LiHg3 (No. 194)
functional: DFT-r2SCAN
average volume per atom: 21.5 Å3/atom

Sc4BCl6 (Pbam)
functional: r²SCAN+rVV10
average volume per atom: 23.3 Å3/atom
experimental value: volume = 23.41 Å³/atom (diffraction)

CsCl-type TlCl
functional: r²SCAN+rVV10
average volume per atom: 27.3 Å3/atom
experimental value: volume = 29.68 Å³/atom (diffraction)

LiLaAu2 (No. 225)
functional: DFT-PBE
average volume per atom: 23.1 Å3/atom